Simulation summary

HISS run on MgNi2Al (space group No. 225), (110)-oriented surface, 6.2 Å film finished: calculated band gap Eg = 0.00 eV
DFT-HSE06 run on Cs2PbCl2I2 (space group I4/mmm) finished: calculated band gap Eg = 3.23 eV [experimental value: optical gap = 3.04 eV]
DFT-HSE06 run on Zr5C2N3 (space group No. 139), (110)-oriented surface, 4.6 Å film finished: calculated band gap Eg = 0.00 eV
DFT-r2SCAN run on VMoSi, (10-10) film, about 12 Å thick (on the ordered crystal's own axes), with Hf for the outermost V finished: calculated band gap Eg = 0.00 eV
DFT-PBEsol run on Y5Cu4Al (space group No. 123) finished: calculated band gap Eg = 0.00 eV
DFT-HSE06 run on Sc2Pd2Ag (space group No. 127), (100)-oriented surface, 11.0 Å film finished: calculated band gap Eg = 0.00 eV
DFT-HSE06 run on CdZn3S2Te2 (space group No. 156), (11-20)-oriented surface, 8.3 Å film finished: calculated band gap Eg = 2.57 eV
DFT-PBEsol run on ScAlO3 (space group No. 11) finished: calculated band gap Eg = 4.90 eV
SG4 run on Y2RhZn6 (space group P-3m1), (11-20) surface, 11.1 Å film finished: calculated band gap Eg = 0.00 eV
DFT-PBEsol run on Pd5AgSn3 (space group No. 193), (11-20)-oriented surface, 7.9 Å film finished: calculated band gap Eg = 0.00 eV
HISS run on Hf6CN2 (space group No. 162) finished: calculated band gap Eg = 0.00 eV
DFT-PBEsol run on BaCaCdAsBi (space group No. 36) finished: calculated band gap Eg = 0.21 eV